DFT results

With revPBE, we obtain for α-sodium antimony disulfide a formation enthalpy of -0.66 eV atom⁻¹. With B3LYP, we obtain for Mg2GeSe4 [Pnma] a formation enthalpy of -0.99 eV atom⁻¹. Calculations on NaCeP2Se6 [#14] with LDA yield a formation enthalpy of -0.71 eV atom⁻¹. With PBE+D3, we obtain for NaVSi2O6 pyroxene a formation enthalpy of -2.56 eV atom⁻¹. Calculations on alpha-magnesium bismuthide with optB86b-vdW yield a formation enthalpy of -0.25 eV atom⁻¹. Experiment gives it a formation enthalpy of -126.8 kJ/mol. With SCAN, we obtain for defect chalcopyrite HgIn2Te4 a formation enthalpy of -0.34 eV atom⁻¹. With PBE+D3, we obtain for Cu3Au-type ScPt3 a formation enthalpy of -1.08 eV atom⁻¹. As measured, it has a formation enthalpy of -380 kJ/mol. With RPA, we obtain for tetragonal triuranium silicide (on the r2SCAN structure) a formation enthalpy of -0.38 eV atom⁻¹. As measured, it has a formation enthalpy of -100 kJ/mol (fluorine bomb calorimetry). Calculations on filled skutterudite EuRu4Sb12 with r2SCAN+D3 yield a formation enthalpy of -0.38 eV atom⁻¹. Calculations on cubic scandium trifluoride with revTPSS yield a formation enthalpy of -3.94 eV atom⁻¹. Experiment gives it a formation enthalpy of -1629.2 kJ/mol (298 K). With optB88-vdW, we obtain for 1T-titanium(IV) sulfide a formation enthalpy of -1.43 eV atom⁻¹. Experimentally, it has a formation enthalpy of -400.8 kJ/mol (298.15 K). Calculations on Cs2PdSe8 [#142] with HSE06 yield a formation enthalpy of -0.58 eV atom⁻¹.